hexagonal La₃CuGeSe₇ in P6₃ by vdW-DF2 => atomic volume 28.5 Å^3/atom [experiment: volume = 25.46 Å³/atom (diffraction)]
rhombohedral Cr₂(SO₄)₃ in R3̄ by revPBE => atomic volume 13.3 Å^3/atom [experiment: volume = 12.30 Å³/atom (diffraction)]
ilmenite-type CoTiO₃ by PBEsol => atomic volume 9.9 Å^3/atom [experiment: volume = 10.31 Å³/atom (diffraction)]
monoclinic BaGa₂Ge₂O₈ in P2₁/c by B3LYP => atomic volume 16.3 Å^3/atom [experiment: volume = 15.61 Å³/atom (diffraction)]